{"formula": "Cs2CaZn2Se3S", "sg": "Cm", "xc": "rev-vdW-DF2", "calculated band gap [eV]": 1.8}
{"formula": "SrCaSb", "sg": "I4/mmm", "case": "at a pressure of 4 GPa", "xc": "HSE", "calculated band gap [eV]": 0.4}
{"formula": "Cs2Li2SSe", "sg": "P4mm", "xc": "r²SCAN", "calculated band gap [eV]": 2.9}
{"formula": "LaAgN", "sg": "P4/nmm", "xc": "r²SCAN", "calculated band gap [eV]": 0.0}
{"formula": "indium orthoniobate", "sg": "Pnc2", "xc": "HSE", "calculated band gap [eV]": 4.9}
{"formula": "chromium tetraboride", "sg": "Immm", "case": "under uniaxial strain of -1.6% in the [100] direction", "xc": "PBEsol+DMFT", "calculated band gap [eV]": 0.0}
{"formula": "rutile germanium oxide", "sg": "P4_2/mnm", "measured": "band gap = 4.68 eV (rutile, 10 K, optical absorption)", "xc": "HSE12s", "calculated band gap [eV]": 4.7}
{"formula": "Sn3Se2I2", "sg": "C2/m", "case": "at the lattice parameters of Sn3S2I2", "xc": "HSE", "calculated band gap [eV]": 0.8}
{"formula": "CsLi2CeCl6", "sg": "R-3", "xc": "PBE0", "calculated band gap [eV]": 5.7}
{"formula": "La4Ru4Si3Ge", "sg": "I4mm", "xc": "HISS", "calculated band gap [eV]": 0.0}
{"formula": "YSc2In3Te4S2", "sg": "C2", "xc": "MN12-SX", "calculated band gap [eV]": 1.3}
{"formula": "copper dialuminide", "sg": "Cmcm", "measured": "CuAl2 (CuAl2 type, I4/mcm): band gap = 0 eV (a metal, no gap)", "xc": "LDA (VWN)", "calculated band gap [eV]": 0.0}
{"formula": "Cs2Li2HfSe4", "sg": "C222", "xc": "optB86b-vdW", "calculated band gap [eV]": 2.6}
{"formula": "Ag2ZnSiS2TeSe", "sg": "P1", "xc": "revM11", "calculated band gap [eV]": 6.2}
{"formula": "ScAlN2", "sg": "P4/mmm", "case": "+2.4% biaxial (001) strain at constant perpendicular cell length", "xc": "HSE", "calculated band gap [eV]": 1.9}
{"formula": "Ti2NbGe6", "sg": "C222", "xc": "HSE", "calculated band gap [eV]": 0.0}
{"formula": "InSn", "sg": "Pm-3m", "measured": "InSn (phase not stated): band gap = 0 eV (a metal, no gap)", "xc": "GW (G₀W₀@PBEsol)", "calculated band gap [eV]": 0.0}
{"formula": "KAg3ZrSe4", "sg": "P-43m", "xc": "LAK", "calculated band gap [eV]": 1.6}
{"formula": "InAlBP3", "sg": "Cm", "case": "uniaxially strained by +2.4% along [010], zero transverse strain", "xc": "DD-PBE0", "calculated band gap [eV]": 1.1}
{"formula": "TiMo3Si2C6", "sg": "P3m1", "case": "-0.75% uniaxial strain along [0001]", "xc": "HSE", "calculated band gap [eV]": 0.0}
{"formula": "Mn3V2O8", "sg": "P-1", "case": "on the lattice of Zn3V2O8", "xc": "PBE0", "calculated band gap [eV]": 2.5}
{"formula": "ZrTiSnSe6", "sg": "P3m1", "case": "under uniaxial strain of +1% in the [0001] direction", "xc": "rVV10", "calculated band gap [eV]": 0.0}
{"formula": "CsRbLi4BiSb", "sg": "Pmm2", "xc": "LDA", "calculated band gap [eV]": 0.5}
{"formula": "Cs2SnH6", "sg": "Fm-3m", "xc": "DD-r²SCANH", "calculated band gap [eV]": 4.1}
{"formula": "HfSnSe4", "sg": "C2/m", "xc": "LDA", "calculated band gap [eV]": 0.0}
{"formula": "Cs2LiInCl6", "sg": "P-3m1", "case": "+1.5% uniaxial strain along [1-100]", "xc": "DD-r²SCANH+SOC", "calculated band gap [eV]": 7.2}
{"formula": "SiGe", "sg": "R-3m", "case": "+0.75% (0001) biaxial strain", "measured": "Si0.5Ge0.5 (alloy, amorphous): optical gap = 1.45 eV (film, hydrogenated a-Si,Ge:H, about 50 at.% Ge, glow discharge, Tauc plot)", "xc": "v2-sregTM", "calculated band gap [eV]": 0.5}
{"formula": "strontium metavanadate", "sg": "C2/m", "xc": "vdW-DF3-opt2", "remark": "doubtful: it relaxed to a cell whose proportions differ from the given one's by over 8%", "calculated band gap [eV]": 2.8}
{"formula": "MnFe2ZnN", "sg": "P4/mmm", "case": "+2% (110) biaxial strain", "xc": "HSE", "calculated band gap [eV]": 0.0}
{"formula": "wurtzite GaN", "sg": "P63mc", "case": "+2.4% uniaxial strain along [1-100]", "measured": "unstrained GaN (wurtzite, P63mc): band gap = 3.39 eV (298 K)", "xc": "N12-SX", "calculated band gap [eV]": 3.3}
{"formula": "HfTiNbCu", "sg": "P4mm", "xc": "PBEsol+SOC", "calculated band gap [eV]": 0.0}
{"formula": "wurtzite mercuric selenide", "measured": "HgSe (F-43m): band gap = 0.0 eV (zero-gap material)", "xc": "HSE", "calculated band gap [eV]": 0.0}